DFT results

1. (010)-oriented ordered Sb2Se1.5Te1.5 surface (C2/m, no. 12), d_slab = 4.1 Å: PBE theoretical band gap 1.28 eV [lab value: bulk Sb2Se1.5Te1.5 (alloy): optical gap = 0.09 eV (optical properties)]
2. (010)-oriented Mg2ZnO3 surface (Immm, no. 71), d_slab = 4.3 Å: r2SCAN+rVV10 theoretical band gap 2.89 eV
3. (110)-oriented ordered Rb0.5K0.5Cl surface (P4/mmm, no. 123), d_slab = 12.5 Å: PBE theoretical band gap 5.11 eV
4. cobalt chloride (P-3m1, no. 164), isolated sheet, 2 layers thick: HSEsol theoretical band gap 3.81 eV [lab value: CoCl2 (R-3m): band gap = 3.9 eV (film, 1 layer, scanning tunnelling spectroscopy at low temperature)]
5. (010)-oriented TaVO5 surface (P21/m, no. 11), d_slab = 3.7 Å: r2SCANh theoretical band gap 3.13 eV
6. ordered Sn0.75Ge0.25O (I4mm, no. 107), isolated sheet, 1-layer: TPSS theoretical band gap 2.91 eV
7. (110)-oriented WMoN surface (Imma, no. 74), d_slab = 5.9 Å: PBE theoretical band gap 0.00 eV
8. GdSb, (001) film, about 9 Å thick, with Lu for the outermost Gd: LDA theoretical band gap 0.00 eV
9. (010)-oriented Ti2IrCo2Al surface (Amm2, no. 38), d_slab = 7.5 Å: PBEsol theoretical band gap 0.00 eV
10. In2Si2O7 (Fd-3m): r2SCAN0 theoretical band gap 4.58 eV
11. Cs4Ag3AuO4 (Fmm2, no. 42): HSE06@PBE theoretical band gap 2.83 eV
12. InAlO3 (R3c, no. 161): PBE theoretical band gap 2.49 eV
13. (100)-oriented Hf2PbSi surface (Pmn21, no. 31), d_slab = 7.9 Å: HSE06 theoretical band gap 0.00 eV
14. Zn5S3Te2 (C2), (100) surface, 4.5 Å film: r2SCAN theoretical band gap 2.50 eV
15. MgNi2O4 (I41/a, no. 88): r2SCAN0 theoretical band gap 2.61 eV
16. (010)-oriented TiGeO4 surface (Cmmm, no. 65), d_slab = 12.9 Å: r2SCAN theoretical band gap 1.74 eV
17. La2LiAg3 (R-3m, no. 166): LDA theoretical band gap 0.00 eV
18. InGaScAlO6 (R3): LDA theoretical band gap 3.01 eV
19. TeSe (P2): r2SCAN+rVV10 theoretical band gap 0.29 eV [lab value: Se0.5Te0.5 (alloy, P3121): optical gap = 0.75 eV (approximate, nominal composition, optical absorption)]
20. SnCN2H5I3 (Amm2, no. 38): HSE06@PBE theoretical band gap 0.75 eV
21. ScIn5Y2N8 (Pm, no. 6): mBJ theoretical band gap 1.83 eV
22. (11-20)-oriented ordered PbS0.5Te0.5 surface (P3m1, no. 156), d_slab = 8.6 Å: PBE theoretical band gap 0.60 eV
23. (010)-oriented ordered Si0.5Sn0.5 surface (Amm2, no. 38), hydrogen-terminated film, 15.0 Å thick: r2SCAN+D3(BJ) (remark: doubtful: so small a gap may close between the k-points) theoretical band gap 0.05 eV
24. TiO2 (P3221): r2SCAN+rVV10 theoretical band gap 3.78 eV [lab value: TiO2 (phase not stated): band gap = 3.0 eV (298 K)]
25. (001)-oriented orthorhombic calcium chloride surface (Pnnm, no. 58), d_slab = 4.1 Å: HSE06 theoretical band gap 6.85 eV [lab value: bulk CaCl2 (Pnnm): band gap = 10.5 eV (single crystal, XPS and quantum yield)]
26. (100)-oriented lithium thiophosphate surface (I-42m, no. 121), d_slab = 11.1 Å: r2SCAN theoretical band gap 2.62 eV
27. Sn3S2Se4 (C2/m, no. 12), isolated sheet, 1-layer: LDA theoretical band gap 0.94 eV
28. zinc-blende aluminum nitride: PBE theoretical band gap 3.33 eV [lab value: band gap = 5.34 eV (zincblende)]
29. indium phosphide, (110) slab, t ≈ 8 Å, outermost P atoms replaced with As: HSE06@PBE theoretical band gap 1.64 eV
30. KNaAg4S3 (Cm, no. 8): PBEsol theoretical band gap 0.00 eV
31. NiSi2P3, (010) slab, ≈11-Å-thick layer with the outermost P substituted by Sb, indices in the ordered crystal's lattice basis: rev-vdW-DF2 theoretical band gap 0.00 eV
32. (100)-oriented TiCrO4 surface (Pmn21, no. 31), d_slab = 8.7 Å: r2SCAN theoretical band gap 0.16 eV